Calculated properties

Formula, Space group, Case, Method, Remark, Result, experiment
Ti2CuPd5, I4/mmm, -1.2% biaxial strain in the (001) plane, GGA-PBEsol, doubtful: two programs disagree under PBEsol, electronic DOS in a window of about ±0.2 eV centered on the Fermi energy 1.062 states/eV per atom, -
KBaBiI6, P312, -, r²SCAN, -, volume per atom 51.3 A^3/atom, -
L12 AuCu₃, -, -, SCAN, -, electronic DOS in a window of about ±0.2 eV centered on the Fermi energy 0.247 states/eV per atom; avg. Fermi velocity vF 8.937 10⁵ m/s, -
orthorhombic InCl, "Cmcm, no. 63", under biaxial strain of +1.5% in the (001) plane, r²SCAN, -, wavenumber of the lowest-lying optical phonon at the Brillouin zone centre (negative if imaginary) 20.61 cm^-1; average high-frequency dielectric constant 5.726; direction-averaged n(0) 2.393, -
tetragonal Zr₂NiAl₈, "P4/mmm, no. 123", -, EAM (force field), -, bulk modulus B0 59 GPa, -
monoclinic GeSi₂C₃, "Cm, no. 8", under biaxial strain of -1% in the (001) plane, r²SCAN, -, volume per atom 11.1 A^3/atom, -
monoclinic ordered Sc₀.₅In₀.₂₅Al₀.₂₅N, "Pm, no. 6", -, r²SCAN, -, low-frequency dielectric constant 12.2, -
Y2Ir2In, Immm, -1.5% biaxial strain in the (100) plane, PET-OMAD-S (machine-learned potential), without LO-TO splitting, highest-frequency Γ mode without LO–TO splitting 198 cm^-1, -
rhombohedral BaGe₂, "R3̄m, no. 166", -, SCAN, -, enthalpy of formation -0.48 eV per atom, -
orthorhombic ordered In₀.₂Ga₀.₄Al₀.₄As, "Imm2, no. 44", -, GGA-PBEsol, -, wavenumber of the lowest-lying optical phonon at the Brillouin zone centre (negative if imaginary) 49.08 cm^-1, -
rhombohedral SrCd₃C₄N₈, "R3̄m, no. 166", -, r²SCAN, -, crystal density 4.296 g/cm³; mean distance to the closest neighbouring atom 1.530 Å; a-axis length 7.300 Å; cell length c 14.70 Å; mean separation ⟨d⟩ between cadmium and its 6 closest neighbors 2.400 Å; mean separation ⟨d⟩ between strontium and its 6 closest neighbors 2.557 Å, -
wurtz-stannite AgCd₂GaSe₄, "Pmn2₁, no. 31", -, DFT-LDA, -, calculated minimum direct band gap 0.292 eV, "band gap 1.7 eV (293 K, optical absorption edge)"
PtZrSe3Te, P3m1, on the lattice of HfZrSe3Te, HSE, -, electronic DOS in a window of about ±0.2 eV centered on the Fermi energy 0.078 states/eV per atom, -
trigonal InGa₅Sb₆, "P3m1, no. 156", under biaxial strain of -1% in the (101̄0) plane, HSE12s, -, calculated bandgap 0.37 eV, -
TaW3Mo2, Cmm2, -, GGA-PBEsol, -, room-temperature resistivity 6.0 micro-ohm cm, -
tetragonal NaBr, "P4₂/mnm, no. 136", -, TASK, -, calculated minimum direct band gap 7.687 eV, NaBr (Fm-3m): band gap 7.4 eV
cubic Pt₃Pd, "Pm3̄m, no. 221", lattice fixed to that of Pt₃Ag, optB86b-vdW, -, calculated bandgap 0.00 eV, -
monoclinic Pb₂ZnSn₃S₆, "C2/m, no. 12", -, SevenNet-l3i5 (machine-learned potential), -, wavenumber of the lowest-lying optical phonon at the Brillouin zone centre (negative if imaginary) -89.47 cm^-1, -
trigonal GaPbIO₆, "P312, no. 149", -, DFT-LDA, -, average high-frequency dielectric constant 4.556; direction-averaged n(0) 2.135, -
BeCd3Te2Se2, Cmm2, -, WC, -, average electron effective mass 0.09 m0, -
monoclinic SrAl₂O₄, "P2₁, no. 4", -, HSE, -, volume per atom 13.8 A^3/atom, volume 13.71 Å³/atom (diffraction)
tetragonal BaAg₃In, "I4mm, no. 107", -, vdW-DF3-opt2, -, volume per atom 25.9 A^3/atom, -
GeSiO4, Cmmm, -, HSE06+BSE, -, refractive index at 589 nm including excitonic effects 1.857, -
InGaB2N4, I-42m, +0.8% uniaxial strain along [001], r²SCAN, -, volume per atom 9.3 A^3/atom, -
Cd4S3Se, I4/mmm, -, optB88-vdW, -, wavenumber of the lowest-lying optical phonon at the Brillouin zone centre (negative if imaginary) 47.04 cm^-1, -
tetragonal Ti₂N₂O, "I4/mmm, no. 139", -, v2-sregTM, doubtful, direction-averaged hole mass mh (harmonic mean) 0.544 m0, -
trigonal Mn₂NiPt₉, "P3̄m1, no. 164", under biaxial strain of +0.8% in the (0001) plane, PET-OMat-S (machine-learned potential), -, wavenumber of the lowest-lying optical phonon at the Brillouin zone centre (negative if imaginary) 66.10 cm^-1, -
rhombohedral MoS₂, -, uniaxial [11̄00] strain of -2%, DFT-LDA, -, wavenumber of the lowest-lying optical phonon at the Brillouin zone centre (negative if imaginary) 295.3 cm^-1, -
InAl3Ga3P4Sb3, Cm, -, GGA-PBEsol, -, volume per atom 24.2 A^3/atom, -
monoclinic Cu₃Y₂AlO₆, "C2/m, no. 12", -, optPBE-vdW, -, enthalpy of formation -2.45 eV per atom, -
tetragonal NaMg₂GaO₄, "I4̄2m, no. 121", -, MACE-MPA-0 (machine-learned potential), -, wavenumber of the lowest-lying optical phonon at the Brillouin zone centre (negative if imaginary) 188.7 cm^-1, -
cubic PtMn, "Pm3̄m, no. 221", -, r²SCAN-L, not the ground state, volume per atom 15.3 A^3/atom, PtMn (P4/mmm): volume 13.79 Å³/atom (diffraction)